Calculated properties

DFT-HSE06 run on Bi₂SiTe₄ (space group R-3m) (remark: without spin-orbit coupling) finished: computed E_g = 0.88 eV
DFT-HSE06 run on CaAs₂O₆ (space group P-31m) finished: computed E_g = 5.85 eV
DFT-HSE06 run on AgTe₄ (space group C2) finished: computed E_g = 0.66 eV
DFT-HSE06 run on CsPbCu₄Br₇ (space group F-43m) finished: computed E_g = 3.15 eV
rev-vdW-DF2 run on CsCl-type ammonium chloride (space group P-43m) finished: computed E_g = 5.04 eV
DFT-HSE06 run on ZrTi₃O₈ (space group P2) finished: computed E_g = 4.40 eV
GW (G₀W₀@r2SCAN) run on NaBC₅ (space group P-6m2) finished: computed E_g = 0.80 eV
HSEsol run on In₂SeS (space group R3m) finished: computed E_g = 1.47 eV
DFT-HSE06 run on La(CO₃)(NO₃) (space group P-6m2) finished: computed E_g = 4.16 eV
DFT-HSE06 run on YIr(BO3)2 (space group R-3) finished: computed E_g = 3.84 eV
DFT-HSE06 run on CuGaTeSe (space group Pmm2) finished: computed E_g = 0.36 eV; vs expt.: CuGaTeSe (I-42d): band gap 1.5 eV (film, optical transmittance and reflectance)
DFT-HSE06 run on SiP₆SeCl₂ (space group P2₁/c) finished: computed E_g = 0.91 eV